formula & space group & case & method & remark & result & experiment \\
\hline
GaIn$_{2}$P$_{2}$Sb & Imm2 & Pb$_{Ga}$ defect, 1 out of 5 & HSE06 & - & calculated widest gap near the Fermi level 0.603 eV; calculated gap between filled and empty levels 0.000 eV & - \\
Pb$_{8}$Se$_{3}$Te$_{5}$ & P2/m & V$_{Pb}$[0] defect (site 3 of 5), 32 atoms/cell & PBEsol & - & calculated widest gap near the Fermi level 0.477 eV; calculated gap between filled and empty levels 0.000 eV & - \\
In$_{2}$N$_{6}$Sc$_{3}$Y & Amm2 & - & r2SCAN0 & - & calculated widest gap near the Fermi level 2.865 eV; calculated gap between filled and empty levels 2.865 eV & - \\
Sr2InSbO6 & C2/m & neutral Sr vacancy, 30-atom cell & PBEsol & - & calculated widest gap near the Fermi level 1.798 eV; calculated gap between filled and empty levels 0.000 eV & undoped Sr2InSbO6 (P21/c): band gap = 4.2 eV (powder, diffuse reflectance) \\
H$_{8}$Mn$_{4}$O$_{19}$P$_{4}$S & P1 & - & r2SCANh & not the ground state & calculated widest gap near the Fermi level 2.095 eV; calculated gap between filled and empty levels 2.095 eV; largest spin moment on one atom 3.836 μB & - \\
Cl$_{2}$H$_{12}$O$_{6}$Sr & P321 & Se$_{Cl}$ defect, 1 out of 4 & r2SCAN & - & calculated widest gap near the Fermi level 3.072 eV; calculated gap between filled and empty levels 1.177 eV & - \\
Be$_{2}$SeTe$_{5}$Zn$_{4}$ & Cm & Al$_{Zn}$ defect (site 4 of 4), 1 out of 12 & HSE06 & - & calculated widest gap near the Fermi level 2.256 eV; calculated gap between filled and empty levels 0.000 eV & - \\
KAgC2 & P4/mmm & neutral K interstitial, 32-atom cell & r2SCAN+D3(BJ) & - & calculated widest gap near the Fermi level 2.427 eV; calculated gap between filled and empty levels 0.000 eV & - \\
4H-silicon carbide & P6$_{3}$mc & - & LDA & - & calculated widest gap near the Fermi level 2.179 eV; calculated gap between filled and empty levels 2.179 eV & band gap = 3.3 eV (4H, approximate) \\
orthorhombic gadolinium scandate & - & - & HSE06 & - & calculated widest gap near the Fermi level 6.147 eV; calculated gap between filled and empty levels 6.147 eV; largest spin moment on one atom 6.856 μB & - \\
Cr$_{3}$MgS$_{8}$V & R3m & Sn$_{Cr}$ defect, 1 out of 6 & HSE06 & - & calculated widest gap near the Fermi level 1.066 eV; calculated gap between filled and empty levels 1.066 eV; net spin moment of the cell 16 μB; largest spin moment on one atom 3.052 μB & - \\
pyrite-type N$_{2}$Si & - & As$_{Si}$ defect, 1 out of 8 & r2SCAN & - & calculated widest gap near the Fermi level 2.100 eV; calculated gap between filled and empty levels 0.000 eV & - \\
w-boron nitride & - & F$_{N}$ defect, 1 out of 36 & HSE06 & - & calculated widest gap near the Fermi level 3.481 eV; calculated gap between filled and empty levels 2.288 eV & undoped BN (phase not stated): band gap = 6.4 eV (300 K, indirect) \\
Al$_{2}$Ba$_{2}$CaP$_{4}$ & C2/m & Sr$_{Ba}$ defect, dopant: Sr, 25% & LDA & - & calculated widest gap near the Fermi level 0.308 eV; calculated gap between filled and empty levels 0.308 eV & - \\
CdLi$_{2}$S$_{4}$Si & I$\bar{4}$ & - & HISS & - & calculated widest gap near the Fermi level 4.902 eV; calculated gap between filled and empty levels 4.902 eV & CdLi2S4Si (orthorhombic, Pmn21): band gap = 3.76 eV \\
O$_{6}$Pb$_{2}$SbY & C2/m & Sc$_{Y}$ defect, 1 out of 4 & DD-r2SCANH & - & calculated widest gap near the Fermi level 4.015 eV; calculated gap between filled and empty levels 4.015 eV & - \\